* Fe6Pd in C2/m, #12: EAM (force field) lowest optical phonon frequency at Γ (imaginary shown as negative) 130.8 cm^-1
* CaAg2S2 in I41/amd: SevenNet-0 (machine-learned potential) average volume per atom 22.2 Å³ per atom
* indium oxide in C2/m, #12, P = 5 GPa: r2SCAN longest center-to-vertex distance in the O coordination polyhedron 2.368 Å, volume strain εV -2.640 %
* Heusler MnCo2Si in Fm-3m: SCAN net magnetic moment μ 1.25 μ_B/atom [observed: saturation moment per atom = 1.195 μB (single crystal, 5 K, SQUID magnetometry)]
* BaMgNi5P2 in P4/mmm, #123: MACE-MPA-0 (machine-learned potential) average volume per atom 15.7 Å³ per atom
* D03-ordered triiron aluminide: r2SCAN (remark: doubtful) orbital contribution to the magnetic moment of the most magnetic element 0.061 Bohr magnetons
* orthorhombic tridymite (silica) in C222_1, #20, under +3.6% shear between [001] and [100]: HSE06 calculated energy gap 7.38 eV [observed: unstrained SiO2 (P3121): band gap = 8.6 eV (XPS valence edge plus core-level electron energy loss onset)]
* CsKMgPb in P2_1/m, #11: r2SCAN average volume per atom 44.3 Å³ per atom
* Cu2ZnGeTe4 in Ama2, +1.5% uniaxial strain along [010]: PET-MAD-S 1.6 (machine-learned potential) average volume per atom 27.4 Å³ per atom
* La5Nb2O12 in C2/m, #12, uniaxially strained by +2.25% along [100], zero transverse strain: PBEsol+DMFT maximum dynamically screened moment of a d shell in the paramagnetic state 0.199 Bohr magnetons, highest instantaneous on-site magnetic moment of the d electrons 1.413 Bohr magnetons, quasiparticle mass renormalization 1.354
* CuGe2MnSr in I-4m2, #119, +2% uniaxial strain parallel to [001]: PBEsol average volume per atom 18.6 Å³ per atom
* Ba2PdNiSb2 in P-6m2, -1.2% biaxial strain in the (0001) plane: PBEsol+DMFT maximum dynamically screened moment of a d shell in the paramagnetic state 0.404 Bohr magnetons, highest instantaneous on-site magnetic moment of the d electrons 0.979 Bohr magnetons, quasiparticle mass renormalization 2.036
* MnP-type molybdenum monoarsenide, under +2.25% shear between [001] and [010]: LDA density of states within about 0.2 eV of the Fermi energy 0.611 states/eV per atom
* AsIn2P in Imma, #74: PET-OMAD-S (machine-learned potential) bulk modulus B0 69 GPa
* LuN2Y in P-3m1, #164, P = 16 GPa: MS1 photon energy at which the absorption coefficient reaches 10 μm⁻¹ 0.965 eV, spectral reflectance at 589 nm 26.65 %, index of refraction at 589 nm 2.828, index of refraction at 193 nm 2.443, imaginary refractive index (193 nm) 0.968
* D019 Ti3In in P63/mmc, +1% uniaxial strain along [1-100]: SevenNet-l3i5 (machine-learned potential) strain energy 0.256 meV/atom, axial stress under uniaxial loading (tensile positive) 0.466 GPa
* C4Nb2TaW in R3m, #160, ordered, space group R3m, 20% unlike pairs: MACE-MPA-0 (machine-learned potential) average volume per atom 11.1 Å³ per atom
* fcc ruthenium, (111) biaxial strain, ε = +1%: MACE-MPA-0 (machine-learned potential) strain energy 6.497 meV/atom, average in-plane stress (tensile positive) 7.234 GPa
* Mn3AlB4 in Pmmm: MS1 density of states within about 0.2 eV of the Fermi energy 0.244 states/eV per atom, spin polarisation in the vicinity of the Fermi level -1.56 %, maximum site-projected spin moment 1.819 Bohr magnetons
* GeLuPt3 in P4mm, #99: PBEsol lowest optical phonon frequency at Γ (imaginary shown as negative) 80.01 cm^-1
* β-indium monoselenide, under +1.2% shear between [1-100] and [11-20]: GW (G0W0 from PBE) calculated energy gap 1.22 eV [observed: unstrained InSe (P63/mmc): band gap = 1.28 eV]
* BaPdP2 in Cmcm: HSE06 density of states within about 0.2 eV of the Fermi energy 0.273 states/eV per atom
* Al3CoPtRh3 in P4mm, #99: MACE-MPA-0 (machine-learned potential) average volume per atom 13.5 Å³ per atom
* O6P4S in P2_1/c, #14, P = 2 GPa: RS-DDH calculated energy gap 5.07 eV